First-principles data

OFR2 gives rock-salt NbC (Fm-3m) a bulk modulus of 310 GPa. Measurements on it find a bulk modulus of 320 GPa (298 K, isothermal).

PBE+D3 predicts that InO₃H₃ (No. 148) has a lattice constant a of 11.343 Å and a lattice constant c of 6.878 Å.

HISS predicts that ferroelectric Sn₂P₂S₆ (structure from r2SCAN relaxation) has a calculated band gap of 3.09 eV.

PBE+D3 predicts that n = 2 Ruddlesden–Popper Ti₂Sr₃O₇ has a lattice constant a of 3.904 Å and a lattice constant c of 20.315 Å. Experimentally, Ti2Sr3O7 (I4/mmm) has a = 3.899, c = 20.31 Å (X-ray and neutron powder diffraction).

r2SCAN meta-GGA gives B2 IrLu a lattice constant a of 3.347 Å. Measurements on IrLu (Pm-3m) find a = 3.33 Å (CsCl type).

r²SCAN+D3 gives K₃B₆O₁₀Br (No. 160) an energy of formation of -2.56 eV/atom.

MS2 predicts that NdIr2 (Fd-3m) has a lattice constant a of 7.578 Å. In the lab, it shows a = 7.605 Å (C15 Cu2Mg type).

revPBE+D3 predicts that Al₂Fe₃Si₄ (No. 63) has a calculated band gap of 0.00 eV.

rev-vdW-DF2 predicts that sphene (TiCaSiO₅) (No. 15) has a calculated band gap of 3.02 eV.

revPBE gives tetragonal Zn₃P₂ a volume of 19.3 Å³/atom. Measurements on it find a volume of 18.59 Å³/atom (diffraction).

OFR2 gives Zn2PN3 (Cmc21) a volume of 10.4 Å³/atom.

optB88-vdW gives In (I4/mmm) an isotropic shear modulus of 4.55 GPa, an isotropic Young's modulus of 13.1 GPa, an isotropic Poisson's ratio of 0.438, an elastic constant C11 of 47.0 GPa, an elastic constant C12 of 25.0 GPa and an elastic constant C13 of 34.1 GPa. As measured, it has a shear modulus of 3.63 GPa (A6 (tetragonal)), a Young's modulus of 10.8 GPa (face-centred tetragonal), a Poisson's ratio of 0.4498 (tetragonal), a C11 of 45.35 GPa (tetragonal, single crystal, 300 K, adiabatic), a C12 of 40 GPa (single crystal) and a C13 of 40.51 GPa (tetragonal).